Calculated properties

ZnHg5Se2Te4 in Cm, at 2 GPa by r²SCAN -> calculated band gap 0.00 eV
Li6YLuAs4 in C2/m, no. 12, (100) plane strained biaxially by +1% by rVV10 (remark: doubtful: the gap is so narrow that the bands may be crossed or inverted) -> calculated band gap 0.13 eV
WAlO4 in Cmmm, no. 65 by HSE06 -> calculated band gap 0.00 eV
Sr2SnO4 in Pbam by PBEsol -> calculated band gap 2.51 eV; vs lab value: Sr2SnO4 (Cmce): optical gap 4.6 eV (roughly, at an unstated temperature, by optical absorption)